formula & space group & observed & theory & remark & result \\
\hline
orthorhombic Cu$_{2}$Y & Imma, #74 & volume 18.07 Å³/atom (diffraction) & PBE0 & - & cell volume per atom 18.2 Å³/atom \\
spodumene (AlLiSi$_{2}$O$_{6}$) & - & - & DFT-LDA & - & theoretical lowest direct bandgap 5.84 eV \\
diyttrium carbide electride & R-3m, #166 & - & HSE06 hybrid DFT & - & formation energy from the elements -0.37 eV/atom \\
orthorhombic cobalt ferrite & Imma, #74 & CoFe2O4 (Fd-3m): bulk modulus 185.7 GPa & BLYP & - & B$_{0}$ 166 GPa \\
perovskite potassium copper fluoride & I4/mcm, #140 & - & BEEF-vdW & - & theoretical band gap 0.68 eV \\
perovskite RbMnF3 & Pm-3m & - & DFT-LDA & - & μ$_{spin}$(Mn) 4.00 Bohr magnetons \\
α′-gallium(III) sulfide & Cc, #9 & Ga2S3 (γ, F-43m): zone-centre LO phonon 10.8 THz, or 360 cm⁻¹ (298 K, infrared reflectivity) & HSEsol & - & highest zone-center phonon frequency with LO-TO splitting 443 cm-1 \\
cubic thulium(III) sulfide & Ia-3, #206 & Tm2S3 (cubic): band gap 2.43 eV & HSEsol & 4f levels left out & theoretical band gap 3.03 eV \\
FeSi-type OsSi & P213 & volume 13.22 Å³/atom (diffraction) & DFT (PBE) & - & cell volume per atom 13.7 Å³/atom \\
MnGeO3 & Pbca & Debye temperature 230 K (orthopyroxene (enstatite type), calorimetric, from heat capacity between 15.6 and 29 K); MnGeO3 (ilmenite structure, R-3): longitudinal speed of sound 6.96 km/s (polycrystal), transverse speed of sound 3.61 km/s (polycrystal) & PBE+D3 & D3 may have made this false & speed of sound for longitudinal waves 5.56 km s⁻¹; shear wave velocity 2.85 km s⁻¹; Debye temperature T$_{D}$ 411 K \\
AlB2-type zirconium diboride & P6/mmm, #191 & volume 10.18 Å³/atom (diffraction) & DFT (PBEsol) & - & cell volume per atom 10.1 Å³/atom \\
YbTe & Fm-3m & zone-centre TO phonon 98 cm⁻¹ (IR) & MS2 & - & ν$_{TO}$(Γ) 128 cm-1 \\
face-centered cubic palladium & - & longitudinal speed of sound 4.599 km/s (298 K, quasi-isotropic), transverse speed of sound 1900 m/s, or 1.9 km/s (fcc), Debye temperature 274 K (low-temperature value) & BEEF-vdW & - & speed of sound for longitudinal waves 4.31 km s⁻¹; shear wave velocity 2.05 km s⁻¹; Debye temperature T$_{D}$ 269 K \\
cubic lanthanum hexaboride & Pm-3m, #221 & volume 10.26 Å³/atom (diffraction) & AM05 & - & cell volume per atom 10.1 Å³/atom \\
hexagonal Mo$_{3}$Mn$_{2}$O$_{8}$ & P6$_{3}$mc, #186 & ordered moment 4.3 μB (for Mn, 4.2 K, neutron powder diffraction) & MS2 & - & μ$_{spin}$(Mn) 4.01 Bohr magnetons; μ$_{spin}$(Mo) 0.01 Bohr magnetons \\
hexagonal calcium zinc oxysulfide & P6$_{3}$mc, #186 & a = 3.757 Å (hexagonal) & HSE06+D3 & - & cell parameter a 3.711 Å; unit-cell edge length c 11.234 Å \\